Crystal	Symmetry	System	Functional	Remark	Result	measured
rock-salt HfC	Fm-3m	-	MACE-MPA-0 (machine-learned potential)	-	shear modulus (VRH average) 205.0 GPa; polycrystalline Young's modulus (Hill) 496.9 GPa; single-crystal elastic constant C11 570.0 GPa; single-crystal elastic constant C12 146.4 GPa; single-crystal elastic constant C44 200.6 GPa; Poisson's ratio (Voigt–Reuss–Hill average) 0.212	shear modulus = 179 GPa (ceramic, 298 K, self-bonded sintered compact), Young's modulus = 460 GPa, C11 = 500 GPa (B1 NaCl, 298 K), C12 = 114 GPa (B1 NaCl, 298 K), C44 = 180 GPa, Poisson's ratio = 0.166 (polycrystal, 95% dense, 298 K)
SiSn	No. 187	-	LDA	-	shear modulus (VRH average) 42.64 GPa; polycrystalline Young's modulus (Hill) 105.2 GPa; single-crystal elastic constant C11 131.5 GPa; single-crystal elastic constant C12 38.93 GPa; single-crystal elastic constant C13 24.98 GPa	-
GaInAsBi	P3m1	-	LDA	doubtful	shear modulus (VRH average) 25.20 GPa; polycrystalline Young's modulus (Hill) 65.30 GPa; single-crystal elastic constant C11 90.41 GPa; single-crystal elastic constant C12 39.71 GPa; single-crystal elastic constant C13 27.15 GPa; single-crystal elastic constant C33 110.5 GPa	-
In3BP4	No. 215	-	PBE	-	shear modulus (VRH average) 39.55 GPa; polycrystalline Young's modulus (Hill) 100.7 GPa; single-crystal elastic constant C11 110.7 GPa; single-crystal elastic constant C12 55.81 GPa; single-crystal elastic constant C44 50.50 GPa	-
FeCo2Te4	No. 12	-	PET-OMat-S (machine-learned potential)	-	shear modulus (VRH average) 43.95 GPa; polycrystalline Young's modulus (Hill) 101.1 GPa; Poisson's ratio (Voigt–Reuss–Hill average) 0.150; longitudinal sound velocity vl (polycrystalline) 3.606 km/s; polycrystalline transverse sound velocity 2.313 km/s; Debye temperature from elastic constants 279.8 K	-
zinc-blende SiGe	No. 216	-	LDA	-	shear modulus (VRH average) 57.25 GPa; polycrystalline Young's modulus (Hill) 139.2 GPa; energy relative to the R-3m phase 0.76 meV atom⁻¹	-
A-type Lu2O3	No. 164	-	PBE	-	shear modulus (VRH average) 43.65 GPa; polycrystalline Young's modulus (Hill) 119.7 GPa; single-crystal elastic constant C11 267.5 GPa; single-crystal elastic constant C12 150.8 GPa; single-crystal elastic constant C13 102.3 GPa; single-crystal elastic constant C33 193.2 GPa	Lu2O3 (Ia-3): Young's modulus = 178 GPa (ceramic); Lu2O3 (Mn2O3 type, Ia-3): shear modulus = 69.31 GPa (polycrystal, 293 K, 96% dense, resonance)
TiNbSi4	No. 22	-	PET-MAD-S 1.6 (machine-learned potential)	-	shear modulus (VRH average) 125.9 GPa; polycrystalline Young's modulus (Hill) 294.1 GPa	-
WTiSi2	P-6m2	-	MACE-MPA-0 (machine-learned potential)	-	shear modulus (VRH average) 38.23 GPa; polycrystalline Young's modulus (Hill) 104.9 GPa; single-crystal elastic constant C11 142.8 GPa; single-crystal elastic constant C12 112.3 GPa; single-crystal elastic constant C13 147.3 GPa; single-crystal elastic constant C33 251.6 GPa	-
willemite-II Si3N4	I-43d	-	PBE	-	shear modulus (VRH average) 149.4 GPa; polycrystalline Young's modulus (Hill) 374.2 GPa; single-crystal elastic constant C11 371.8 GPa; single-crystal elastic constant C12 192.1 GPa; single-crystal elastic constant C44 210.0 GPa	Si3N4 (phase not stated): shear modulus = 123 GPa (ceramic, hot-pressed), Young's modulus = 310 GPa (bulk ball)
NbN	P63mc	-	SevenNet-0 (machine-learned potential)	-	shear modulus (VRH average) 40.08 GPa; polycrystalline Young's modulus (Hill) 112.8 GPa; ΔE relative to the WC-type structure 244.3 meV atom⁻¹; Poisson's ratio (Voigt–Reuss–Hill average) 0.407; longitudinal sound velocity vl (polycrystalline) 6.220 km/s; polycrystalline transverse sound velocity 2.461 km/s	NbN (hexagonal epsilon-NbN, P63/mmc): Poisson's ratio = 0.272 (ceramic, 300 K, ultrasonic interferometry), longitudinal speed of sound = 8.77 km/s (ceramic, 300 K, ultrasonic interferometry), transverse speed of sound = 4.91 km/s (ceramic, 300 K, ultrasonic interferometry); NbN (phase not stated): shear modulus = 156 GPa (isotropic average); NbN (ε, hexagonal, P63/mmc): Young's modulus = 483.4 GPa
HfZrB2	P4/mmm	on the lattice of HfZrC2	PET-MAD-S 1.6 (machine-learned potential)	-	shear modulus (VRH average) 121.5 GPa; polycrystalline Young's modulus (Hill) 306.0 GPa; single-crystal elastic constant C11 363.6 GPa; single-crystal elastic constant C12 177.1 GPa; single-crystal elastic constant C13 93.83 GPa; single-crystal elastic constant C33 446.5 GPa	-
Sc2CuO4	No. 160	-	SevenNet-l3i5 (machine-learned potential)	doubtful: it relaxed to a cell whose proportions differ from the given one's by over 8%	shear modulus (VRH average) 41.14 GPa; polycrystalline Young's modulus (Hill) 113.3 GPa; single-crystal elastic constant C11 234.6 GPa; single-crystal elastic constant C12 156.4 GPa; single-crystal elastic constant C13 112.4 GPa; single-crystal elastic constant C33 179.2 GPa	-
ScBiAl2O6	No. 146	-	PET-OMat-S (machine-learned potential)	-	shear modulus (VRH average) 89.49 GPa; polycrystalline Young's modulus (Hill) 226.1 GPa; single-crystal elastic constant C11 330.6 GPa; single-crystal elastic constant C12 136.9 GPa; single-crystal elastic constant C13 72.82 GPa; single-crystal elastic constant C33 241.7 GPa	-
MgSnN2	No. 156	on the lattice of MgGeN2	PBE	-	shear modulus (VRH average) 48.72 GPa; polycrystalline Young's modulus (Hill) 136.1 GPa; single-crystal elastic constant C11 314.5 GPa; single-crystal elastic constant C12 193.9 GPa; single-crystal elastic constant C13 158.6 GPa	-
matlockite-type BaFCl	-	-	PBEsol	-	shear modulus (VRH average) 20.55 GPa; polycrystalline Young's modulus (Hill) 53.93 GPa; single-crystal elastic constant C11 77.78 GPa; single-crystal elastic constant C12 26.96 GPa; single-crystal elastic constant C13 38.41 GPa	C11 = 71.9 GPa (sound velocities), C12 = 28.2 GPa (sound velocities), C13 = 31.9 GPa (sound velocities)